First-principles data

PBEsol predicts that CsRhS₂ in R-3m, No. 166 has a bulk modulus of 72 GPa. r2SCAN gives HfRhCoGa in F-43m, No. 216 ([110], [001] shear strain component = +3.6%) a density of states within about 0.2 eV of the Fermi level of 0.281 states/eV per atom, a mean Fermi velocity of 4.936 10⁵ m/s, a spin polarisation near the Fermi level of 89.44 % and a largest spin moment on one atom of 1.186 μB. MACE-MPA-0 (machine-learned potential) gives ScMn₂In₄ in I4/mmm, No. 139 a formation energy of 0.0 eV per atom. PBEsol predicts that zirconium dioxide in Pca2₁, No. 29 has a volume of 11 Å³ per atom. As measured, ZrO2 (Pca21) has a volume of 11.28 Å³/atom (diffraction).